Simulation summary

[RPA@r2SCAN] CsKPdH₂ (I4mm, no. 107): formation energy = -0.27 eV per atom
[DFT-PBEsol] In₂PSb (P3m1, no. 156): lowest optical phonon at the zone centre (negative if imaginary) = 23.76 cm⁻¹, mean lattice thermal conductivity at 300 K = 6.062 W/(m K), lattice thermal conductivity across the c axis at 300 K = 7.346 W/(m K), mean lattice thermal conductivity at 300 K with a single isotope of each element = 6.079 W/(m K)
[mBJ] NaCa₂PO (P4/mmm, no. 123): electron effective mass = 0.38 electron masses
[DFT-PBEsol] SrCO₃ (R3m, no. 160), uniaxially strained by -1.5% along [0001] (remark: without LO-TO splitting): highest zone-center phonon = 1428 cm⁻¹; vs lab value: unstrained SrCO3 (Pnma): highest zone-centre phonon 1546 cm⁻¹ (298 K, Raman spectroscopy)
[DFT-PBEsol] NbZr2Zn3 (P4/mmm) (remark: doubtful: two programs disagree under PBEsol): Drude plasma energy (along c) = 2.870 eV, resistivity times mean free path, ρλ (along c) = 22.19 10⁻¹⁶ Ω m²
[SCAN+rVV10] Tl₂Ga₂Se₃Te (R3m, no. 160): volume = 29.0 Å³ per atom
[RS-DDH] AcKSe₂ (R-3m, no. 166), (0001)-plane biaxial strain: -2%: calculated band gap = 3.73 eV
[PET-OMAD-S (machine-learned potential)] TiRhSi (P6₃/mmc, no. 194): elastic constant C44 = 13.71 GPa, Poisson's ratio (Hill average) = 0.406, longitudinal speed of sound in a polycrystal = 5.734 km/s, transverse speed of sound in a polycrystal = 2.277 km/s, elastic Debye temperature = 320.8 K